Crystal & Symmetry & observed & Method & G [GPa] & Elastic modulus (E) [GPa] \\
\hline
monoclinic Dy$_{10}$Se$_{11}$S$_3$ & P2/m, no. 10 & - & r2SCAN+rVV10 & 38 & 97 \\
cubic Zn$_4$TeO$_7$ & F$\bar{4}$3m, no. 216 & - & r²SCAN & 35 & 98 \\
orthorhombic CaCu$_2$O$_2$ & Pnma, no. 62 & - & r2SCAN+U & 25 & 69 \\
rhombohedral Cr$_4$Al & R$\bar{3}$m, no. 166 & - & r²SCAN & 124 & 273 \\
cubic Cs$_2$Pb$_2$O$_3$ & I2$_1$3, no. 199 & - & r²SCAN & 10 & 25 \\
cubic In$_3$SnO$_6$ & Ia$\bar{3}$, no. 206 & - & r²SCAN & 57 & 153 \\
trigonal Ti$_2$V$_4$O$_9$ & P$\bar{3}$c1, no. 165 & - & r2SCAN+U & 96 & 250 \\
In2GaAlP4 & I-42m & - & r²SCAN & 43 & 108 \\
tetragonal CsGaP & P4$_2$/mcm, no. 132 & - & r²SCAN & 4 & 10 \\
Ga2Ge2SeS & P3m1 & - & r2SCAN+D4 & 24 & 60 \\
BaSnTe2 & R-3m & - & r²SCAN & 20 & 51 \\
eta-MgZn2 & P63/mmc & shear modulus = 32.6 GPa (single crystal, Hill average of measured single-crystal elastic constants), Young's modulus = 68.65 GPa (hexagonal Laves, polycrystal) & r²SCAN & 43 & 109 \\
trigonal Mn$_3$Co$_3$Sb$_4$Te$_2$ & P$\bar{3}$m1, no. 164 & - & r²SCAN & 38 & 98 \\
Au3In2Ga & Cmcm & - & r²SCAN & 18 & 51 \\
AlMoO4 & Cmmm & - & r2SCAN+U & 130 & 331 \\
tetragonal AgPb$_2$Zn$_2$GaW$_2$O$_{12}$ & I4$_1$/acd, no. 142 & - & r2SCAN+U & 49 & 130 \\